Simulation summary

We ran SevenNet-0 (machine-learned potential) on Y$_{2}$Ni$_{2}$Cu$_{2}$ZnCd (Pc) (superlattice, 2/2 stacking) and found that its bulk modulus K is 76 GPa. When Sc$_{6}$SiGeS$_{4}$ (Pmmm) (superlattice, 1/1 stacking) is calculated with TM, the DOS near E$_{F}$ (about ±0.4 eV) is 0.320 states/eV per atom. When AgAuCu2Co2Sn2 (Pmmm) (1 + 1 superlattice) is calculated with PBEsol, the DOS near E$_{F}$ (about ±0.4 eV) is 0.661 states/eV per atom, the polycrystalline shear modulus in the Voigt-Reuss-Hill approximation is 50.57 GPa, the Young's modulus (Voigt–Reuss–Hill average) is 136.8 GPa, the ν$_{H}$ is 0.353, the longitudinal wave speed c$_{L}$ in a polycrystal is 4.446 km/s and the polycrystalline shear wave velocity is 2.120 km/s. We ran PBEsol on Li4CaPbP2H2 (C2/m) (2 + 2 superlattice) and found that its DOS near E$_{F}$ (about ±0.4 eV) is 0.138 states/eV per atom. When HfNbSeSTe$_{2}$ (P3m1) (superlattice, 2/2 stacking) is calculated with HSE06, the DOS near E$_{F}$ (about ±0.4 eV) is 0.381 states/eV per atom. When PNBr$_{2}$ (Cmc2$_{1}$) is calculated with evGW@r2SCAN, the computed electronic band gap is 7.05 eV. We ran PBEsol on LiYbAg$_{2}$SbP (P3m1) (superlattice, 1/1 stacking) and found that its mean atomic volume is 19.0 A^3/atom. When Zn$_{2}$C (Fm$\bar{3}$m) is calculated with LDA, the mean atomic volume is 10.8 A^3/atom. When BaCaZrPbO6 (C2/m) (2 + 2 superlattice) is calculated with SevenNet-l3i5 (machine-learned potential), the mean atomic volume is 15.0 A^3/atom. When monoclinic CoGe (C2/m) is calculated with PBEsol, the mean atomic volume is 12.8 A^3/atom. When a two-dimensional structure of BSe (double layer, interlayer rotation 180°, Se at the B top site) is calculated with r2SCAN+rVV10, the IP is 5.60 eV. We ran PBEsol on Ti$_{3}$Mn$_{3}$O (P31m) (superlattice, 1/1 stacking) and found that its net spin moment is 1.06 μ_B/atom. When YPtSi$_{2}$ (Cmcm) is calculated with PBEsol, the heat of formation is -1.04 eV atom⁻¹. We ran HSE06 on MgY$_{3}$C (Pm$\bar{3}$m) and found that its DOS near E$_{F}$ (about ±0.4 eV) is 0.699 states/eV per atom. When HfZrSn$_{2}$S$_{8}$ (P2/m) (superlattice, 1/1 stacking) is calculated with LDA, the heat of formation is -1.04 eV atom⁻¹. When Ba$_{2}$TaNbO$_{6}$ (P4/mmm) (superlattice, 1/1 stacking) is calculated with LDA (remark: doubtful: it includes the strain energy of another functional's geometry), the heat of formation is -3.27 eV atom⁻¹. We ran r2SCAN on Mg2Cd4AlGa (Amm2) (1 + 1 superlattice) (remark: doubtful: it includes the strain energy of another functional's geometry) and found that its heat of formation is 0.01 eV atom⁻¹. We ran r2SCAN on In$_{4}$Sb (P$\bar{3}$m1) (remark: doubtful: differences from other cells or methods may come from unequal k-meshes, smearings or other settings) and found that its DOS near E$_{F}$ (about ±0.4 eV) is 0.440 states/eV per atom. When hexagonal Ni$_{3}$Sn is calculated with PET-OMat-S (machine-learned potential), the mean atomic volume is 12.9 A^3/atom. Experimentally, Ni3Sn (P63/mmc) has a volume of 12.89 Å³/atom (diffraction). When WRh (Pmma) is calculated with r2SCAN, the density ρ is 16.21 g/cm3, the mean distance to the closest neighbouring atom is 2.709 Å, the lattice parameter along the a axis is 4.432 Å, the unit-cell edge length b is 2.746 Å, the lattice parameter c is 4.826 Å and the average distance from Rh to its 12 nearest neighbors is 2.750 Å. We ran r2SCAN on Ba$_{2}$CaMgPb$_{2}$ (P2$_{1}$/c) (superlattice, 2/2 stacking) and found that its density ρ is 5.755 g/cm3, its mean distance to the closest neighbouring atom is 3.265 Å, its lattice parameter along the a axis is 10.50 Å, its unit-cell edge length b is 9.468 Å, its lattice parameter c is 8.747 Å and its conventional unit-cell parameter β is 90.24 deg. When MnAl$_{2}$Ge (P6$_{3}$/mmc) is calculated with PBEsol+SOC, the DOS near E$_{F}$ (about ±0.4 eV) is 0.538 states/eV per atom. We ran r2SCAN on MnCdSe2 (P-3m1) (1 + 1 superlattice) and found that its net spin moment is 1.25 μ_B/atom. We ran r2SCAN on VMnCr (Cmme) (2 + 2 superlattice) and found that its DOS near E$_{F}$ (about ±0.4 eV) is 0.801 states/eV per atom. We ran PBEsol on Al2AsP (P-6m2) (1 + 1 superlattice) and found that its mean atomic volume is 16.9 A^3/atom. We ran HLE17 on Y2PdAl (Amm2) and found that its DOS near E$_{F}$ (about ±0.4 eV) is 1.011 states/eV per atom. We ran LAK on ZrNi2Si2 (I4/mmm) and found that its DOS near E$_{F}$ (about ±0.4 eV) is 0.578 states/eV per atom. We ran r2SCAN on Pb4SSeTe2 (R-3m) (remark: doubtful) and found that its m$_{h}$* (harmonic average over directions) is 0.136 m0. When HfTi$_{2}$AlN (Cmcm) is calculated with PET-OMat-S (machine-learned potential), the elastic Debye temperature θ$_{D}$ is 493.4 K. We ran BEEF-vdW on V$_{4}$AlInC$_{2}$ (P$\bar{6}$m2) (superlattice, 1/1 stacking) and found that its DOS near E$_{F}$ (about ±0.4 eV) is 0.656 states/eV per atom. When V2CGe (P63/mmc) is calculated with optB88-vdW, the DOS near E$_{F}$ (about ±0.4 eV) is 0.672 states/eV per atom. We ran LDA (VWN) on L12 CoPt$_{3}$ and found that its net spin moment is 0.68 μ_B/atom. Measurements on CoPt3 (Pm-3m) find a saturation moment per atom of 0.7 μB.